Simulation summary

A15 Mo3Ga, P = 1.5 GPa; LDA; density of states within about 0.2 eV of the Fermi energy: 0.436 states/eV per atom
GeSb2Te4, sheet, +1.5% biaxial strain in its plane; HSE06@PBE (remark: doubtful); valence band maximum below the vacuum level: 4.77 eV
Bi2O2Se (bismuth oxyselenide) [I4/mmm], -2.4% strain applied along the [001] axis; GW (G0W0@PBE); calculated bandgap: 1.02 eV
NaMn2InS4 [I-42m]; SevenNet-l3i5 (machine-learned potential); formation energy: -0.72 eV/atom
Sb2S3 [R-3m], -1.5% biaxial strain in the (0001) plane; rVV10; calculated bandgap: 0.34 eV [expt.: unstrained Sb2S3 (Pnma): band gap 1.63 eV (300 K, direct)]
GaAl5N6 [P3m1]; PBE; calculated bandgap: 3.48 eV
CuScW2O8 [C2/c]; B3LYP; calculated smallest valence-to-conduction band gap at the same k-point: 2.324 eV
ZrSiC2 [P3m1], P3m1-ordered, unlike-pair fraction 38%; PBE; V/N: 13.5 A^3/atom
ordered Si0.5Ge0.5 [Imm2], +1% biaxial strain parallel to (010); vdW-DF2; electron effective mass: 0.25 m_0
ZrTaC2 [Imma]; PBE (remark: doubtful: it includes the strain energy of another functional's geometry); energy difference ΔE with respect to the R-3m ordered configuration: 20.67 meV/atom
tetrataenite (NiFe), +5.4% shear, axes [110] and [001]; CHGNet 0.3.0 (machine-learned potential); lowest ω_opt(Γ) (< 0 if imaginary): 126.4 cm^-1
CaSnO3 [R-3]; PBE+D3(BJ) (remark: doubtful); hole effective mass (harmonic mean over directions): 2.371 m_0
Tl2LiScF6 [Fm-3m], at 6 GPa; MACE-MPA-0 (machine-learned potential); Hill shear modulus: 25.33 GPa; Young's modulus (Voigt–Reuss–Hill average): 67.36 GPa; elastic modulus C11: 89.11 GPa; elastic modulus C12: 54.49 GPa; elastic modulus C44: 32.69 GPa; Poisson's ratio (Hill): 0.330
HfSSe [P3m1], +1.5% (0001) biaxial strain, out-of-plane dimension fixed; LDA; E_strained − E_unstrained: 4.827 meV/atom; avg. in-plane stress (+ = tension): 2.338 GPa
PdAuSn8 [C222]; PBE; density of states within about 0.2 eV of the Fermi energy: 0.382 states/eV per atom
TiS2 [P-3m1]; r2SCAN+rVV10; V/N: 19.2 A^3/atom [expt.: volume 18.96 Å³/atom (diffraction)]
TaS2 (tantalum disulfide) [R-3m]; vdW-DF2; lowest ω_opt(Γ) (< 0 if imaginary): 155.0 cm^-1
ZrGe3Si2N8 [C2], -3% biaxial strain parallel to (001); LDA; calculated bandgap: 1.57 eV
NaCrP2S7 [C2]; PBE; electron effective mass: 0.76 m_0
Ti4Si3Ge [P2/m], +0.75% uniaxial strain along [100]; PET-MAD-S 1.6 (machine-learned potential); E_strained − E_unstrained: 0.210 meV/atom; applied uniaxial stress (σ > 0 for tension): 0.621 GPa
NbTiCN [P3m1]; MACE-MPA-0 (machine-learned potential); lowest ω_opt(Γ) (< 0 if imaginary): 119.1 cm^-1
NbW3S5Se3 [Pm], +2.25% biaxial strain parallel to (001); LDA (remark: doubtful); density of states within about 0.4 eV of the Fermi energy: 0.253 states/eV per atom
TiSiC2 [P-4m2]; PBE; electron effective mass: 0.51 m_0
NbWO5 [Amm2]; PBEsol (remark: doubtful); density of states within about 0.4 eV of the Fermi energy: 0.356 states/eV per atom